Q: What does GGA-PBEsol give for anti-Ruddlesden–Popper Ca<sub>4</sub>As<sub>2</sub>O [I4/mmm]?
A: The volume is 22.2 A^3/atom.

Q: What does PET-OMAD-S (machine-learned potential) give for Pd<sub>2</sub>Pt<sub>2</sub>GeSi<sub>3</sub> [Pm] ((001) plane strained biaxially by -1%)?
A: The volume is 14.9 A^3/atom.

Q: What does GGA-PBEsol give for FePt [R-3m]?
A: The total magnetic moment per atom is 1.56 μB per atom.
In experiments on FePt (P4/mmm), the saturation moment per atom is 1.7 μB (magnetization).

Q: What does MACE-MPA-0+D3(BJ) (machine-learned potential) give for ordered AlTe<sub>0.5</sub>Se<sub>0.5</sub> [R3m]?
A: The elastic stiffness constant C<sub>44</sub> is 11.89 GPa and the Poisson's ratio (Voigt–Reuss–Hill average) is 0.268.

Task: estimate the GGA-PBEsol result for W3MoSi8 [P2/m] (+1.6% uniaxial strain along [001]).
Answer: d<sub>max</sub> from W to its first coordination shell 2.651 Å and mean lateral strain ε<sub>lat</sub> -0.237 %

Q: What does LDA give for Sn<sub>4</sub>VS<sub>9</sub>Se [P3m1] ((0001) plane strained biaxially by +2.4%)?
A: The density of states N(E) averaged over approximately E<sub>F</sub> ± 0.4 eV is 0.231 states/eV per atom, the spin polarisation in the vicinity of the Fermi level is 69.53 % and the maximum spin magnetic moment on a single atom is 1.212 μ_B.

Q: What does rev-vdW-DF2 give for Cr2Cl3I3 [Amm2]?
A: The ρ is 4.125 g cm⁻³, the avg. NN distance r<sub>NN</sub> is 2.496 Å, the cell parameter a is 6.203 Å, the b-axis length is 11.51 Å, the lattice constant c is 6.666 Å and the average distance from the Cr site to its 8 nearest neighbors is 2.678 Å.

Task: estimate the PBE+D3(BJ) result for MoZrS<sub>4</sub> [P-6m2].
Answer: softest optical mode frequency at q = 0 (negative if unstable) 26.53 cm⁻¹